DFT results

[DFT (LDA)] Sb [Pm-3m], at 8 GPa: V/N = 25.6 Å3/atom [lab value: Sb (Pm-3m) at ambient pressure: volume = 31.55 Å³/atom (diffraction)]